First-principles data

Compound, Symmetry, System, Method, Remark, Result, expt.
Cs2ZrCl6, P-3m1, +1.5% uniaxial strain along [1-100], HSE12+SOC, -, "computed minimum direct band gap 5.505 eV; strain energy per atom 0.417 meV per atom; uniaxial stress (+ tensile, − compressive) 0.269 GPa", "Cs2ZrCl6 (Fm-3m): optical gap = 4.77 eV (nanostructure, UV-visible absorption onset)"
TlRhF6, R-3, -, DFT-PBEsol, -, B0 35 GPa, -
CaZn4Si3, P4/mmm, -, LDA (VWN), -, computed band gap 0.0 eV, -
Sc3AuO6, P-1, -, RPA@r2SCAN, -, formation energy per atom -2.9 eV/atom, -
ordered WSe0.25Te1.75, Cm, -, r2SCAN+rVV10, -, mass density 9.418 g/cm^3; average nearest-neighbor distance ⟨dNN⟩ 2.675 angstrom; unit-cell edge length a 28.91 angstrom; lattice constant b 3.507 angstrom; c-axis length 6.073 angstrom; cell angle beta (conventional cell) 102.1 deg, -
ordered InP0.2As0.8, I-4m2, -, GFN1-xTB (tight binding), without LO-TO splitting, maximum zone-center phonon frequency (no LO-TO splitting) 335 cm-1, -
NaCl-type BaO, -, (110) in-plane biaxial strain of +1%, DFT-HSE06, -, computed minimum direct band gap 3.340 eV; strain energy per atom 1.394 meV per atom; mean in-plane stress σ∥ (positive = tensile) 1.300 GPa, "unstrained BaO (NaCl type, Fm-3m): smallest direct gap = 3.98 eV (single crystal, 2 K, direct gap at X point)"
TiMoAlN, P-6m2, -, MS2, -, cell volume per atom 13 Å³ per atom, -